First-principles data

Within Tersoff (force field), R8 Si (space group R-3) is found to have a V/N of 18 Å^3/atom. Experimentally, Si (Fd-3m) has a volume of 20.02 Å³/atom (diffraction).
Within DFT (PBE), hexagonal BiGaO3 (space group P63/mmc) (in the unit cell of LuGaO3) is found to have an average nearest-neighbor distance of 1.953 Å and a ⟨d⟩ from the Bi site to its 6 NNs of 2.280 Å.
Within DFT (r2SCAN), trigonal Pb5C3Ge2 (space group P3m1) (pressurized to 1 GPa) is found to have a V/N of 23 Å^3/atom.
Within r2SCAN+rVV10, AlGa2N3 (space group Fmm2) is found to have a calculated minimum vertical band gap of 2.242 eV. Experimentally, AlGa2N3 (alloy, P63mc) has a band gap of 4.09 eV (film, photoluminescence peak).
4H-SiC (space group P63mc) ((0001) biaxial strain, ε = -3%) was studied in DFT-LDA, where its V/N equals 10 Å^3/atom. In the lab, unstrained SiC (R3m) shows a volume of 10.33 Å³/atom (diffraction).
Within DFT (PBE), tetragonal InAl2NP2 (space group I-4m2) (remark: doubtful: the gap is so narrow that the bands may be inverted) is found to have a hole effective mass mh* harmonically averaged over directions of 0.164 m_0.
Within DFT (PBE), orthorhombic tridymite (SiO2) (space group C2221) ((001) biaxial strain, ε = +2%) is found to have an energy difference ΔE with respect to the unstrained lattice of 2.187 meV/atom and an avg. in-plane stress (+ = tension) of 1.273 GPa.
Within PBE+U, hexagonal TmMnO3 (space group P63cm) is found to have a V/N of 12 Å^3/atom.